Compound	Space group	System	Functional	Remark	Result	lab value
Mg₃NiGa₃(201̄) slab	No. 12	-	RPBE	-	adsorption energy of H by RPBE 0.05 eV; adsorption energy of S by RPBE -1.68 eV; adsorption energy of H less that of S by RPBE 1.73 eV	-
AgCuS	Pnma	(001) surface	r2SCAN	perhaps lowered by a distortion	surface energy 0.44 J/m2	-
Cd7ZnTe8	F-43m	interstitial Fe	r²SCAN+rVV10	with one Cd atom pushed out of its site	volume that one added Fe atom takes up 0.3 Å³	-
CaAl3	P63/mmc	-	r²SCAN, from the Fermi surface	-	mean plasma frequency 5.94 eV	-
T2-MgAl₂C₂	-	-	r²SCAN+rVV10	-	volume 11.3 Å³/atom	volume = 11.49 Å³/atom (298 K, diffraction)
AuTi₇(CO₃)₁₆	No. 2	-	r2SCAN	-	density 3.03 g/cm³; energy above competing phases 69 meV/atom; cohesive energy 5.91 eV/atom	-
Li₃FeCr₂O₆	No. 12	-	r²SCAN+U	-	computed least direct gap 1.68 eV	-
Ca3SbBr3	Pm-3m	-	r²SCAN+rVV10	-	volume 31.9 Å³/atom	-
CaLu₂ZrN₄	No. 65	-	r²SCANh	-	computed band gap 1.01 eV	-
Pd7B3	P63mc	(21-30) surface	RPBE	-	work function 4.59 eV	-
Bi₄GeSe₇(0001) slab	No. 164	-	r²SCAN+rVV10	-	semilocal electron affinity 4.99 eV; semilocal ionisation energy 5.65 eV	-
Mg₂InTaO₆	No. 146	neutral point defect Va_Ta, Ta-rich growth conditions	r2SCAN	-	formation energy 17.35 eV	-
TcFe₄(010) slab	No. 69	-	r2SCAN	-	work function 4.72 eV	-
Zn2GaBi5	Cm	(010) surface	r²SCAN+rVV10	-	work function 4.23 eV	-
Pb₂As₂Te₅	No. 164	neutral point defect Va_As, As-rich growth conditions	r²SCAN+rVV10	-	formation energy 0.55 eV	-
BiGaO3	Pcca	(010) surface	r²SCAN+rVV10	about 1.7 eV more on a face of like energy	semilocal electron affinity 2.56 eV; semilocal ionisation energy 4.89 eV	-